{"formula": "Os2Hf Laves phase", "case": "-0.75% uniaxial strain along [11-20]", "xc": "PBE", "volume [A^3/atom]": 16.7}
{"formula": "AlGaO3", "sg": "R3c", "case": "-1% uniaxial strain along [0001]", "xc": "SevenNet-l3i5 (machine-learned potential)", "wavenumber of the lowest-lying optical phonon at the Brillouin zone centre (negative if imaginary) [cm^-1]": 174.2}
{"formula": "La2NiZnSb4", "sg": "P-4m2", "case": "-2.4% biaxial strain in the (110) plane, other dimensions held", "xc": "PBE", "density of states within about 0.2 eV of the Fermi energy [states/eV per atom]": 0.333, "strain energy per atom [meV atom⁻¹]": 14.64, "mean in-plane stress σ∥ (positive = tensile) [GPa]": -4.115}
{"formula": "cadmium(II) bromide", "case": "2D form", "xc": "GLLB-SC", "theoretical minimum direct band gap [eV]": 5.519}
{"formula": "Mo2Se3Te", "sg": "P3m1", "case": "+2.4% biaxial strain in the (0001) plane, other dimensions held", "xc": "GLLB-SC", "electron band mass [m_0]": 0.63}
{"formula": "CaZrCo5Ni5", "sg": "Cmm2", "xc": "LDA", "ρ_calc [g/cm3]": 8.103, "nearest-neighbor distance averaged over all atoms [Å]": 2.383, "cell length a [Å]": 4.731, "b [Å]": 8.124, "cell parameter along the c axis [Å]": 7.671, "average distance from the Zr site to its 18 nearest neighbors [Å]": 2.924}
{"formula": "NaCl-type strontium telluride", "case": "+1.5% biaxial strain in the (001) plane", "xc": "PBEsol", "remark": "without LO-TO splitting", "highest Γ-point phonon frequency [cm^-1]": 125}
{"formula": "CaCu2Si2", "sg": "I4/mmm", "case": "at 2 GPa", "xc": "LDA", "cell length a [Å]": 3.947, "cell parameter along the c axis [Å]": 9.675, "ρ_calc [g/cm3]": 4.921, "nearest-neighbor distance averaged over all atoms [Å]": 2.473, "minimum distance from Ca to its nearest neighbors [Å]": 3.025, "longest center-to-vertex distance in the Ca coordination polyhedron [Å]": 3.122, "experimental value": "CaCu2Si2 (I4/mmm) at ambient pressure: a = 4.04, c = 10 Å (diffraction)"}
{"formula": "AlInCdO4", "sg": "R3m", "xc": "PBE+D3", "remark": "doubtful: the differences between the cells may be largely numerical noise or rounding", "electron band mass [m_0]": 0.21}
{"formula": "CrMoSi2", "sg": "P21", "case": "-2.4% biaxial strain in the (001) plane, other dimensions held", "xc": "PBEsol", "remark": "doubtful", "maximum spin magnetic moment on a single atom [Bohr magnetons]": 0.000, "strain energy per atom [meV atom⁻¹]": 26.26}
{"formula": "CrP", "sg": "P63/mmc", "xc": "r2SCAN", "remark": "doubtful: a missing or small moment may come from starting with too little spin, or none", "density of states within about 0.2 eV of the Fermi energy [states/eV per atom]": 0.549, "Fermi velocity averaged over the Fermi surface [10⁵ m/s]": 3.754}
{"formula": "SnSi5", "sg": "P3m1", "xc": "GFN1-xTB (tight binding)", "wavenumber of the lowest-lying optical phonon at the Brillouin zone centre (negative if imaginary) [cm^-1]": 51.77}